DFT results

According to r2SCAN+rVV10, Cl2Ru3Sc4 in I4/mmm, No. 139 has a spin polarization P of the electric current (P < 0 for minority spin) of 0.0 %, a root-mean-square Fermi speed ⟨v_F²⟩^(1/2) of 4.70 10⁵ m/s, a lowest plasma frequency ωp along any direction of 1.01 eV, a resistivity–MFP product of 29.3 10⁻¹⁶ Ω m², a ρ × λ (best axis) of 21.1 10⁻¹⁶ Ω m² and a ρλ along the worst axis of 130.9 10⁻¹⁶ Ω m². At the r2SCAN level, AlO4V in I4_1/a, No. 88 shows a magnetic moment of 0.00 μB/atom. According to r2SCAN+rVV10, ThGeS in I4/mmm has a cell volume per atom of 22.3 Å³ per atom. In experiments on ThGeS (I4/mmm), the volume is 22.18 Å³/atom (diffraction). According to r2SCAN, Cs2H6HgPd in I4/mmm, No. 139 has a heat of formation of -0.20 eV per atom. According to HSE06, MgNiO3 in R-3, No. 148 has a computed minimum direct energy gap of 3.19 eV. According to r2SCAN, Nb5S2Se2 in C2/m, No. 12 has a magnetic moment of 0.00 μB/atom. At the r2SCAN level, Cu3Au-type CdPt3 shows a cell volume per atom of 16.0 Å³ per atom. According to r2SCAN+rVV10, InPd2Te in Fm-3m, No. 225 has a density of 10.02 g/cm^3, a formation energy with respect to competing phases of 254 meV atom⁻¹, a cohesive energy Ec of 3.76 eV per atom and an electronic density of states at the Fermi level N(EF) of 0.56 per eV per atom. At the r2SCAN level, Pd2SrZn2 in I4/mmm, No. 139 shows a magnetic moment of 0.00 μB/atom. At the r2SCAN level, F6GePb in R-3m, No. 166 shows a cell volume per atom of 12.8 Å³ per atom. According to r2SCAN, NiSi4 in R-3m, No. 166 (without spin polarization) has a density of 3.68 g/cm^3, a cohesive energy Ec of 4.77 eV per atom and an electronic density of states at the Fermi level N(EF) of 0.302 per eV per atom. According to HSE06+D3, NaRbTe in P4/nmm, No. 129 has a heat of formation of -1.18 eV per atom. According to r2SCAN+rVV10, ClI3Zn2 in P222_1, No. 17 has a magnetic moment of 0.00 μB/atom. According to isotropic Eliashberg theory in PBEsol, MgNiAs in F-43m has a superconducting critical temperature Tc from the isotropic Eliashberg equations of 0.5 K. At the strained cells' stresses (r2SCAN+rVV10) level, TlScSe2 in R-3m (temperature: 600, bands: hse06, carriers: electrons, doping: 19) shows a longitudinal (P-wave) modulus fed into AMSET of 91 GPa. According to PBEsol, AuO2Tl in I-42d, No. 122 has a cell volume per atom of 15.2 Å³ per atom. According to the Wannier-Mott model (on r2SCAN's masses and permittivity), SnOF2 in Imma has an excitonic binding energy EB from the Mott–Wannier model of 0.826 eV and an exciton radius in the hydrogenic Wannier-Mott model of 3.1 Å. At the r2SCAN level, HfRu2Ta in Fm-3m, No. 225 shows a heat of formation of -0.59 eV per atom. At the r2SCAN level, Hf2S3Zr2 in P-3m1, No. 164 shows a heat of formation of -1.51 eV per atom. At the phonons alone in r2SCAN, at 300 K level, As4Ta5 in I4/m, No. 87 shows a r2SCAN electron mean free path at 300 K of 6.8 nm. According to r2SCAN, AuCaGa in Pnma, No. 62 has a solar absorptivity of a planar surface of 40 %, a −ε1/ε2 at 633 nm of 0.00, a spectral reflectance at 633 nm of 49 %, a daylight transmittance at a film thickness of 10 nm of 26 %, a reflectance contrast between polarisations at 633 nm of 10 points and an Ep,mid/Ep,max of the three principal plasma energies of 0.96. At the HSE06 level, HK in P6_3/mmc, No. 194 shows a computed minimum direct energy gap of 4.57 eV. According to PBE, NaTiSb in P4/nmm has a cell volume per atom of 24.9 Å³ per atom. At the r2SCAN level, AgI2Na in Pmn2_1, No. 31 shows a density of 4.04 g/cm^3, a formation energy with respect to competing phases of 49 meV atom⁻¹ and a cohesive energy Ec of 2.46 eV per atom.